DFT results

WC gives tetragonal AuCu in I4$_{1}$/amd, No. 141 a DOS within ~0.2 eV of E$_{F}$ of 0.302 states/eV per atom and an average electron speed at the Fermi level of 10.23 10⁵ m/s.
BEEF-vdW predicts that orthorhombic BaCu$_{3}$O$_{4}$ in Cmmm, No. 65 (+4.5% uniaxial strain along [001]) has a DOS within ~0.2 eV of E$_{F}$ of 0.283 states/eV per atom, a near-E$_{F}$ spin polarization of 9.50 %, a largest on-site spin moment of 0.313 μ_B, a strain energy per atom of 5.011 meV per atom and a σ (uniaxial, tension positive) of 2.433 GPa.
N12 gives tetragonal Nb$_{2}$Ru in P4/mmm, No. 123 a DOS within ~0.4 eV of E$_{F}$ of 1.012 states/eV per atom.
PET-MAD-S 1.6 (machine-learned potential) gives tetragonal AgAu$_{2}$Cd in P4/mmm, No. 123 a mean atomic volume of 18.2 Å^3/atom.
HSE12s predicts that monoclinic Cu$_{2}$Ga$_{2}$STe$_{3}$ in C2, No. 5 has a mean atomic volume of 25.3 Å^3/atom.
DFT-PBEsol predicts that CsKNa2S2 in P4mm has a c$_{13}$ of 19.09 GPa, a c$_{33}$ of 34.26 GPa, a c$_{44}$ of 8.00 GPa, a ν$_{H}$ of 0.307, a polycrystalline longitudinal elastic wave velocity v$_{l}$ of 3.667 km/s and a polycrystalline shear wave velocity of 1.936 km/s.
DFT-HSE06 gives rhombohedral Al$_{5}$Bi$_{2}$In$_{3}$P$_{6}$ in R3m, No. 160 a DOS within ~0.4 eV of E$_{F}$ of 0.107 states/eV per atom.
PBEsol+DMFT predicts that monoclinic MoS$_{4}$Zr in Pm, No. 6 (-1.5% biaxial strain in the (001) plane) has a maximum long-time d-shell magnetic moment in the paramagnetic phase of 0.278 μ_B, an instantaneous d-shell moment (maximum over sites) of 1.763 μ_B and a quasiparticle mass enhancement of 1.128.
r²SCAN+SOC predicts that orthorhombic Pd$_{2}$Ta in Immm, No. 71 (-1.5% uniaxial strain along [001]) has a DOS within ~0.2 eV of E$_{F}$ of 0.561 states/eV per atom, an average electron speed at the Fermi level of 5.303 10⁵ m/s, a strain energy per atom of 2.727 meV per atom and a σ (uniaxial, tension positive) of -3.903 GPa.
DFT-PBEsol predicts that Pd5In in Cmmm has a mean atomic volume of 15.2 Å^3/atom.
DFT-r2SCAN predicts that tetragonal Co$_{2}$KP$_{2}$ in I4/mmm, No. 139 has a heat of formation of -0.60 eV/atom.
DFT (LDA) predicts that tetragonal SnV in I4/mmm, No. 139 has a mean atomic volume of 18.1 Å^3/atom.
DFT-PBEsol predicts that PtAu2Zn in P4/mmm has a lowest zone-center optical phonon frequency (negative if imaginary) of 86.19 cm-1, a phonon contribution to the basal-plane electrical resistivity at 300 K of 8.032 uOhm cm, an e-ph resistivity at 300 K (I ∥ c) of 18.53 uOhm cm, an e-ph coupling constant of 0.181 and a mean free path l$_{e}$ of conduction electrons at 300 K of 22.30 nm.
MS2 gives hexagonal AlAuNb in P6$_{3}$/mmc, No. 194 a DOS within ~0.2 eV of E$_{F}$ of 0.653 states/eV per atom.
PET-OMAD-S (machine-learned potential) gives cubic GaInLaY in F-43m, No. 216 a polycrystalline longitudinal elastic wave velocity v$_{l}$ of 3.470 km/s, a polycrystalline shear wave velocity of 1.548 km/s and a Debye temperature from elastic constants of 176.3 K.
r²SCAN+rVV10 predicts that rhombohedral Ge$_{2}$LaNi in R-3m, No. 166 has a mean atomic volume of 19.3 Å^3/atom.
DFT-PBEsol gives tetragonal MgPd$_{3}$Sc$_{2}$ in P4/mmm, No. 123 a mean atomic volume of 16.8 Å^3/atom.
DFT-r2SCAN gives ThSi2-type Si$_{2}$Y in I4$_{1}$/amd, No. 141 (+0.5% biaxial strain in the (001) plane) a mean atomic volume of 19.2 Å^3/atom. Experimentally, unstrained Si2Y (P6/mmm) has a volume of 17.71 Å³/atom (diffraction).
DFT-PBEsol predicts that cubic FeOSc$_{3}$ in Pm-3m, No. 221 (remark: without LO-TO splitting) has an ω$_{max}$(Γ) of 494 cm-1.
DFT-HSE06 gives tetragonal PtWZr$_{6}$ in I4/mmm, No. 139 (at 4.5 GPa) a mean atomic volume of 19.9 Å^3/atom.
DFT-HSE06 predicts that hexagonal InPd in P6/mmm, No. 191 has a mean atomic volume of 20.4 Å^3/atom.
DFT (LDA) gives tetragonal ordered Rb$_{1.5}$K$_{0.5}$Se in P-4m2, No. 115 a directional harmonic mean hole mass ⟨1/m$_{h}$*⟩⁻¹ of 2.084 m0.
DFT-r2SCAN gives tetragonal CoNi$_{2}$Pt in P4/mmm, No. 123 (remark: without LO-TO splitting) an ω$_{max}$(Γ) of 256 cm-1.
r²SCAN+D3(BJ) predicts that trigonal O$_{2}$Pd in P-3m1, No. 164 (remark: without LO-TO splitting) has an ω$_{max}$(Γ) of 590 cm-1.